Simulation summary

At the DFT-PBE level, a nanosheet of SbNbC2 (uniaxially strained in-plane by -1.2%, normal to a shortest lattice vector) (remark: doubtful) shows an electron affinity of 5.18 eV.
At the DFT-PBEsol level, tungsten rhenium oxide (WReO6) (space group P4cc) (P = 2.5 GPa) shows a volume of 13.4 Å³ per atom.
At the PET-OMat-S (machine-learned potential) level, ThCr2Si2-type BaCu2S2 shows an elastic constant C44 of 30.22 GPa, a Poisson's ratio (Hill average) of 0.299, a longitudinal speed of sound in a polycrystal of 4.460 km/s, a transverse speed of sound in a polycrystal of 2.386 km/s and an elastic Debye temperature of 295.5 K.
At the PET-OMat-S (machine-learned potential) level, Mn3Pd intermetallic (space group P-6m2) shows a volume of 12.3 Å³ per atom.
According to MACE-MPA-0+D3(BJ) (machine-learned potential), lutetium scandium aluminum oxide (LuScAl2O6) (space group R3) (remark: without LO-TO splitting) has a highest zone-center phonon of 737 cm⁻¹.
According to DFT-PBEsol, ZrSiO4 (space group F-43m) has a bulk modulus of 108 GPa. Experiment gives ZrSiO4 (zircon, I41/amd) a bulk modulus of 233.3 GPa (293 K, resonant ultrasound spectroscopy).
At the SevenNet-l3i5 (machine-learned potential) level, hafnium titanium silicide (HfTiSi2) (space group P21/m) shows a formation energy of -0.79 eV per atom.
According to PET-OMAD-S (machine-learned potential), rock-salt ZnTe (space group Fm-3m) has a longitudinal speed of sound in a polycrystal of 3.494 km/s, a transverse speed of sound in a polycrystal of 1.757 km/s and an elastic Debye temperature of 207.3 K. In the lab, ZnTe (F-43m) shows a longitudinal speed of sound of 3.8 km/s (298 K) and a Debye temperature of 223.2 K (0 K value from elastic constants).
At the WC level, CoPt3GeSi3 (space group Pm) (biaxially strained by +2% in the (010) plane) shows a density of states within about 0.2 eV of the Fermi level of 0.306 states/eV per atom.
According to PW91, HgZn2S2Se (space group Imm2) has a volume of 23.8 Å³ per atom.
According to HSE06@PBE, indium gallium aluminum nitride (In2GaAlN4) (space group P3m1) has a calculated smallest direct gap of 1.514 eV.
According to DFT-r2SCAN, copper oxide (CuO) (space group P42/mmc) has a volume of 10.8 Å³ per atom. Experimentally, CuO (C2/c) has a volume of 10.13 Å³/atom (diffraction).